Simulation summary

[RPBE] rock-salt ScN (Fm-3m): D(E) averaged from about 0.2 eV below to about 0.2 eV above E_F = 0.019 states/eV per atom
[LDA] Ga3AlPAs3 (Amm2, no. 38), neutral point defect V_Al, 32-site supercell: computed maximum bandgap in the neighbourhood of the Fermi energy = 0.318 eV, computed energy gap between occupied and unoccupied states = 0.000 eV
[MACE-MPA-0 (machine-learned potential)] N-melilite (Y2Si3N4O3): atomic volume = 12 Å³ per atom
[rVV10] vulcanite CuTe (Pmmn), neutral Te vacancy, 32-atom cell, Te-rich: defect formation enthalpy ΔH_f = 1.1 eV
[PBE] Ga3AlAs4 (Pm), neutral Li interstitial, 32-atom cell: largest displacement of a host atom = 0.117 Å
[PBE] Cd6S3TeSe2(10-10) surface (P31m, no. 157), 6.5 Å thick: mean nearest-neighbor separation = 2.553 Å, separation of the film's two opposite outermost atomic planes = 4.774 Å, minimum interatomic distance = 2.471 Å
[PBE] InSn(10-10) surface (P63/mmc, no. 194), 15.9 Å thick: surface energy per unit area = 0.4 J/m^2
[LDA] ZrTiSi4(110) surface (F222, no. 22), 4.3 Å thick (remark: doubtful): D(E) averaged from about 0.2 eV below to about 0.2 eV above E_F = 0.439 states/eV per atom
[r2SCAN+rVV10] aluminum orthotantalate (Cmc21, no. 36): formation energy per atom = -3.0 eV/atom
[PET-OMAD-S (machine-learned potential)] HfTi2N3 (P-3m1, no. 164), neutral point defect Ti_Hf, 24-atom host supercell, chemical potentials taken from the elemental phases: defect formation enthalpy ΔH_f = -0.1 eV
[PBE] manganese(III) arsenate (Cmcm, no. 63): atomic volume = 12 Å³ per atom [experiment: MnAsO4 (P21/c): volume = 11.89 Å³/atom (293 K, diffraction)]
[PET-OMAD-S+D3(BJ) (machine-learned potential)] Zn2CdHgSe4 (P-42m, no. 111): atomic volume = 24 Å³ per atom
[PBE] Zr3TiO8 (I-42m, no. 121), neutral point defect V_Zr (8-fold site), 24-site supercell (remark: doubtful): total magnetic moment per cell = 4 μB, maximum atom-resolved spin moment = 0.441 μB
[LDA] Bi3SbSe2Te4 (Cm, no. 8): computed VBM–CBM gap = 0.2 eV
[PBEsol] rutile WO2 (P42/mnm), (001) surface, 5.4 Å film (remark: doubtful: it includes the strain energy of another functional's geometry): surface energy per unit area = 1.5 J/m^2
[PBE] In4Sb3As (I-42m, no. 121): ρ_calc = 6.889 g/cm³, mean nearest-neighbor separation = 2.950 Å, unit-cell edge length a = 8.235 Å, c lattice constant = 6.394 Å, Sb–neighbour distance averaged over the 6 closest atoms = 3.113 Å, As–neighbour distance averaged over the 6 closest atoms = 2.983 Å